Simulation summary

| compound | space group | system | method | remark | result | experiment |
|---|---|---|---|---|---|---|
| In2AlAs3 | P3m1 | -1% uniaxial strain along [1-100] | DFT-PBEsol | - | calculated VBM–CBM gap 0.16 eV | - |
| Ba2HgZnO4 | P4/mmm | - | PBE+D3 | - | cell volume per atom 18.9 Å³ per atom | - |
| MgHF | F-43m | - | DFT-PBEsol | without LO-TO splitting | highest Γ-point phonon frequency 1012 cm⁻¹ | - |
| SiBC | P-6m2 | lattice fixed to that of GaBC | DFT-PBE | - | average DOS within approximately ±0.2 eV of the Fermi level 0.273 states/eV per atom; Fermi velocity averaged over the Fermi surface 10.32 10⁵ m/s | - |
| intermetallic Ru₃Co₆Cu₅ | P3m1 | -1% strain applied along the [0001] axis | DFT-PBEsol | - | average DOS within approximately ±0.4 eV of the Fermi level 0.985 states/eV per atom; spin polarisation in the vicinity of the Fermi level -20.64 %; maximum spin magnetic moment on a single atom 1.594 μ_B; strain energy 1.190 meV per atom; uniaxial stress (tension positive) -3.168 GPa | - |
| CuGaC₂O₆ | R-3 | - | DFT-PBE | doubtful: it includes the strain energy of another functional's geometry | formation energy from the elements -1.25 eV atom⁻¹ | - |
| gadolinium manganese iron silicide Gd₂MnFeSi₂ | P-4m2 | - | SevenNet-l3i5 (machine-learned potential) | - | C44 43.39 GPa | - |
| lithium niobate-type ZnGeO₃ | - | +2% biaxial strain in (0001), no Poisson relaxation | rigid-ion Morse (force field) | - | strain energy 12.72 meV per atom; mean in-plane stress σ∥ (positive = tensile) 10.26 GPa | - |
| intermetallic TiCo₂Al | P4/mmm | uniaxial ε_[001] = -2.4%, ε⊥ = 0 | DFT (LDA) | - | lowest zone-centre optic mode frequency (negative when imaginary) 209.5 cm⁻¹ | - |
| Hf3ZrC3As | Pmmm | - | rSCAN | doubtful: it includes the strain energy of another functional's geometry | formation energy from the elements -0.95 eV atom⁻¹ | - |
| Al₄P₃N | P-43m | - | DFT-r2SCAN | - | harmonic mean of the directional hole effective masses 0.417 m₀ | - |
| hexagonal close-packed Na | - | - | DFT-PBE | - | resistivity–mean free path product in the basal plane 14.12 10⁻¹⁶ Ω m²; ρ0λ along c 14.09 10⁻¹⁶ Ω m² | - |
| barium indium silicide BaIn₄Si₃ | P4/mmm | - | PET-MAD-S 1.6 (machine-learned potential) | doubtful: it relaxed to a cell whose proportions differ from the given one's by over 8% | cell volume per atom 25.6 Å³ per atom | - |
| calcium zinc oxide CaZnO₂ | P3m1 | - | DFT-r2SCAN | - | formation energy from the elements -2.24 eV atom⁻¹ | - |
| GeSi3O8 | Cmmm | +0.5% biaxial strain in the (001) plane | HSE06@PBE | - | calculated Eg (direct) 5.862 eV | - |
| yttrium scandium aluminum nitride YScAlN₃ | P3m1 | - | PET-OMat-S (machine-learned potential) | without LO-TO splitting | highest Γ-point phonon frequency 650 cm⁻¹ | - |
| SiGe5N8 | Pm | +2.4% uniaxial strain along [010], other dimensions held | PET-OMAD-S (machine-learned potential) | - | strain energy 8.718 meV per atom; uniaxial stress (tension positive) 9.401 GPa | - |
| NaYGe₂O₆ | P4/mmm | under an applied pressure of 4 GPa | DFT-PBEsol | - | CBM effective mass 0.23 m₀ | - |
| GeHfO₄ | Cmmm | - | SevenNet-l3i5+D3(BJ) (machine-learned potential) | without LO-TO splitting | highest Γ-point phonon frequency 776 cm⁻¹ | - |
| molybdenum phosphide Mo₃P | I-42m | - | DFT (LDA) | doubtful: it includes the strain energy of another functional's geometry | formation energy from the elements -0.42 eV atom⁻¹ | - |
| anatase TiO₂ | - | ε_biax = +0.8% in the (100) plane | B3LYP | - | calculated VBM–CBM gap 3.82 eV | unstrained TiO2 (anatase, I41/amd): band gap = 3.2 eV |
| Sc₂Si₃N₄O₃ | P-42₁m | - | DFT-PBE | doubtful | CBM effective mass 1.15 m₀ | - |
| tungsten chromium aluminum nitride W₂CrAlN₂ | P4mm | -1.5% biaxial strain in (001), no Poisson relaxation | DFT-r2SCAN | - | average DOS within approximately ±0.2 eV of the Fermi level 0.538 states/eV per atom | - |
| ordered Cd₀.₂₅Hg₀.₇₅S₀.₈₇₅Se₀.₁₂₅ | Cm | - | DFT-PBEsol | - | cell volume per atom 25.8 Å³ per atom | - |